Task: estimate the PET-OMat-S (machine-learned potential) result for Y$_{2}$PdZnAl$_{4}$ (#38).
Answer: V/N 19.1 A^3/atom

Task: estimate the r²SCAN+D3(BJ) result for GaBNAs (#187) (at 0.5 GPa) (remark: without LO-TO splitting).
Answer: maximum zone-center phonon frequency (no LO-TO splitting) 943 cm^-1

In experiments on ScOF (P21/c), the volume is 11.46 Å³/atom (diffraction).
Task: estimate the MS0 result for monoclinic scandium oxyfluoride (#14).
Answer: V/N 11.7 A^3/atom

Task: estimate the r²SCAN+rVV10 result for Sn$_{4}$S$_{6}$TeSe (#6) (remark: doubtful: it includes the strain energy of another functional's geometry).
Answer: formation energy from the elements -0.49 eV per atom

Task: estimate the rVV10 result for AlAsSiSe (#156).
Answer: V/N 24.6 A^3/atom

Task: estimate the GGA-PBEsol result for Rb$_{4}$HICl$_{2}$ (#65).
Answer: mean electronic dielectric constant ε$_{∞}$ 2.673 and mean long-wavelength refractive index 1.635

Q: What does HSE06 hybrid DFT give for Cd$_{3}$ZnSeTe$_{3}$ (#8)?
A: The calculated smallest direct gap is 1.288 eV and the hole effective mass (harmonic mean over directions) is 0.240 mₑ.

Q: What does r2SCAN meta-GGA give for 1T-palladium diselenide (#164)?
A: The softest optical mode frequency at q = 0 (negative if unstable) is 135.3 cm^-1.

Q: What does BEEF-vdW give for InAl$_{3}$N$_{3}$As (#156)?
A: The formation energy from the elements is -0.49 eV per atom.

Q: What does r²SCAN+rVV10 give for GeSe2O8 (C2/m)?
A: The V/N is 13.5 A^3/atom.

Task: estimate the SCAN0 result for Al$_{2}$PSb (#156) (+1% (0001) biaxial strain).
Answer: calculated VBM–CBM gap 1.78 eV

Q: What does DFT-LDA give for Cd$_{2}$Sc$_{3}$InO$_{8}$ (#166)?
A: The calculated VBM–CBM gap is 2.51 eV.